Computed values

Task: estimate the r2SCAN+rVV10 result for Br7MoTc (space group C2/m).
Answer: heat of formation -0.6 eV/atom

Task: estimate the r²SCAN result for O6RuVY (space group C2).
Answer: heat of formation -2.4 eV/atom

Q: What does r²SCAN give for Ca4O5Sn (space group P21/c)?
A: The heat of formation is -2.8 eV/atom.

Q: What does SCAN give for Bi2Ge2O7 (space group Fd-3m)?
A: The heat of formation is -1.5 eV/atom.

Q: What does r2SCAN+U give for Sr4NiO5 (space group Cmcm)?
A: The heat of formation is -2.6 eV/atom.

Q: What does r²SCAN give for KNi5Cu3 (space group P63/mmc)?
A: The heat of formation is 0.4 eV/atom.

Q: What does r²SCAN give for NTi8 (space group Fm-3m)?
A: The heat of formation is -0.4 eV/atom.

Task: estimate the r2SCAN+rVV10 result for O20Ru4Si5 (space group C2).
Answer: heat of formation -2.1 eV/atom

Q: What does r²SCAN give for Sn5SrZn (space group P1)?
A: The heat of formation is -0.2 eV/atom.

Q: What does r²SCAN give for LiV4O6 (space group Ia-3)?
A: The heat of formation is -2.4 eV/atom.

Q: What does r²SCAN give for Fe9ThZr2 (space group R-3m)?
A: The heat of formation is -0.1 eV/atom.

Q: What does r²SCAN give for Cu5ScO4 (space group Pmma)?
A: The heat of formation is -1.3 eV/atom.

Q: What does r²SCAN give for BiLiRhSc (space group F-43m)?
A: The heat of formation is -0.7 eV/atom.

Q: What does r²SCAN give for GaHfMn3Nb (space group P63mc)?
A: The heat of formation is -0.2 eV/atom.

Q: What does HSE06 give for AlAsSiTe (space group F-43m)?
A: The heat of formation is -0.2 eV/atom.

Task: estimate the PBEsol result for N6Nb3V2 (space group P63/mcm).
Answer: heat of formation -1.2 eV/atom

Q: What does r²SCAN give for CGa2 (space group P2/m)?
A: The heat of formation is 0.1 eV/atom.

Q: What does r²SCAN give for BMnTc2 (space group Cmcm)?
A: The heat of formation is -0.3 eV/atom.

Task: estimate the r2SCAN+rVV10 result for Mg2NiP2 (space group Immm).
Answer: heat of formation -0.6 eV/atom

Task: estimate the r2SCAN+U result for NiZr2O5 (space group Cmmm).
Answer: heat of formation -3.1 eV/atom

Q: What does r²SCAN give for LaMgO4Y (space group P4122)?
A: The heat of formation is -3.3 eV/atom.

Task: estimate the r²SCAN result for AlDy2FrO5 (space group P212121).
Answer: heat of formation -3.2 eV/atom

Task: estimate the r2SCAN+U result for AgCo2O4 (space group Pmmn).
Answer: heat of formation -0.9 eV/atom

Q: What does r²SCAN give for F6KNaTi (space group Pnma)?
A: The heat of formation is -3.5 eV/atom.

Task: estimate the r²SCAN result for BaSc2Sn3 (space group P-3m1).
Answer: heat of formation -0.6 eV/atom

Task: estimate the r2SCAN+U result for CoNaO4Ta (space group P3).
Answer: heat of formation -2.4 eV/atom

Q: What does r2SCAN+rVV10 give for pure-silica chabazite (O2Si) (space group R-3m)?
A: The heat of formation is -3.0 eV/atom.
As measured, O2Si (α-quartz, P3121) has a formation enthalpy of -911 kJ/mol, or -3.15 eV/atom (298 K).

Task: estimate the r2SCAN+U+rVV10 result for CrF5 (space group Pbcm).
Answer: heat of formation -2.3 eV/atom
In the lab, it shows a formation enthalpy of -1244 kJ/mol (give or take 0.021, at 298 K, from gas-phase and heterogeneous equilibria).

Task: estimate the r2SCAN+rVV10 result for C2O6Zr (space group P-1).
Answer: heat of formation -2.1 eV/atom

Task: estimate the r²SCAN result for AlFe2Ru3 (space group P4/mmm).
Answer: heat of formation -0.2 eV/atom

Q: What does r²SCAN give for Hf3SSe2 (space group P4/mmm)?
A: The heat of formation is -1.0 eV/atom.

Q: What does r2SCAN+rVV10 give for CdCo2NbP3 (space group Pm)?
A: The heat of formation is -0.6 eV/atom.